Calculated properties

rhombohedral ThZr₆Ni₇In₃PbBi₃ [R3] | HSE06 hybrid DFT | calculated band gap: 0.48 eV
monoclinic terbium niobate [P2/c] | r2SCAN meta-GGA (remark: 4f levels left out) | calculated band gap: 3.88 eV
hexagonal Tc₄Os₄CN [P-6m2] | r2SCAN meta-GGA | calculated band gap: 0.00 eV
rhombohedral GaCrSe₂ [R-3m] | HSE06 hybrid DFT | calculated band gap: 0.00 eV
Li15Cu9Ti8Ge4O36 [P-1] | r2SCAN+U | calculated band gap: 2.18 eV
rhombohedral K₄MgBi₂ [R-3m] | HSE06 with spin-orbit coupling | calculated band gap: 0.34 eV
orthorhombic BeSiB₂N₄ [Pmn2₁] | HSE06 hybrid DFT | calculated band gap: 6.12 eV
monoclinic AgMnSe₂ [Cm] | r2SCAN meta-GGA | calculated band gap: 0.00 eV
orthorhombic AgSi₂SbAs₂ [Cmc2₁] | HSE06+D3 | calculated band gap: 1.03 eV
monoclinic CsNa₃Ga₄Sb₁₆ [Pm] | HSE06 hybrid DFT | calculated band gap: 0.68 eV
monoclinic K₂SnSi₃O₉·H₂O [P2₁/c] | G0W0 with spin-orbit coupling | calculated band gap: 7.54 eV
rhombohedral Ho₆WO₁₂ [R-3] | r2SCAN meta-GGA (remark: 4f levels left out) | calculated band gap: 3.43 eV
triclinic LaMg₅Sb₉Se₉S₁₁ [P1] | r2SCAN meta-GGA | calculated band gap: 1.69 eV
monoclinic molybdenum(VI) oxide [P2₁] | HSE06 hybrid DFT | calculated band gap: 2.81 eV; vs measured: MoO3 (orthorhombic alpha-MoO3, Pnma): band gap 3.2 eV
tetragonal BaGe₂Te₂Se₃ [I4₁/amd] | r2SCAN+rVV10 | calculated band gap: 0.70 eV
cubic K₂TaSbO₆ [Fm-3m] | G0W0 with spin-orbit coupling | calculated band gap: 5.08 eV